compound, symmetry, case, method, bulk modulus [GPa], measured
InAlN2, P3m1, -, PET-OMAD-S (machine-learned potential), 159, -
tetragonal Al5Ta3, P4/mmm, -, PET-OMat-S (machine-learned potential), 140, -
Pb2SnS2Se, P-3m1, -, PET-OMAD-S (machine-learned potential), 53, -
ZnTe, F-43m, -, DFT-PBEsol, 52, bulk modulus = 50.9 GPa
tetragonal In2SbAs, P-4m2, -, DFT-PBEsol, 48, -
cubic AgMgSb, F-43m, -, PET-OMAD-S (machine-learned potential), 62, -
cubic CdAg2Zr, Fm-3m, -, DFT-PBEsol, 119, -
chalcopyrite AgAlSe2, I-42d, -, PET-OMAD-S (machine-learned potential), 59, -
NiAl5, P4/mmm, -, EAM (force field), 81, -
antiperovskite Ca3NBi, -, -, DFT-PBEsol, 59, -
tetragonal Ti3NbN4, P4/mmm, -, GFN1-xTB (tight binding), 249, -
orthorhombic WNbC, Pmn21, -, DFT (r2SCAN), 297, -
antifluorite Rb2S, Fm-3m, +2.25% [001] uniaxial strain, DFT-PBEsol, 17, -
rocksalt NaBr, -, under 6 GPa pressure, PET-OMAD-S (machine-learned potential), 51, NaBr (Fm-3m) at ambient pressure: bulk modulus = 19.9 GPa (298 K)
Zn4TeSe3, P-43m, -, Stillinger-Weber (force field), 72, -
O3-NaRhO2, R-3m, -, DFT-PBEsol, 130, -
YScN2, P-4m2, on the lattice of YGaN2, DFT-PBEsol, 187, -
rhombohedral CdGeN2, R-3m, -, DFT (LDA), 204, -
tetragonal InScYN3, I4mm, -, PET-MAD-S 1.6 (machine-learned potential), 176, -
orthorhombic TiHfB4, Pmmm, -, PET-OMAD-S (machine-learned potential), 234, -
rocksalt InN, -, -, PET-OMat-S (machine-learned potential), 150, bulk modulus = 170 GPa
B2 CuY, -, -, DFT-PBEsol, 78, "bulk modulus = 70.1 GPa (single crystal, from measured single-crystal elastic constants)"
hexagonal ZnMg7, P-6m2, -, DFT-PBEsol, 40, -
L12 Ag3Au, Pm-3m, -, DFT-PBEsol, 133, -
hcp Lu, -, -, DFT (r2SCAN), 47, "bulk modulus = 48 GPa (polycrystal, 298 K)"
AlB2-type YB2, P6/mmm, -, DFT-PBEsol, 173, -
tetragonal Al2InPAs2, I-4m2, -, PET-OMat-S+D3(BJ) (machine-learned potential), 71, -
tetragonal Sc2AsP, P4/mmm, -, PET-OMAD-S (machine-learned potential), 90, -
alpha-Ti, -, -, DFT (r2SCAN), 118, "bulk modulus = 114 GPa (hcp alpha phase, compression experiment)"
alpha-CsCl, -, -, DFT (LDA), 25, "bulk modulus = 18 GPa (CsCl structure, 298 K, adiabatic)"
cubic Na4H3I, Pm-3m, -, DFT-PBE, 18, -
La3ScN, Pm-3m, -, PET-MAD-S 1.6 (machine-learned potential), 48, -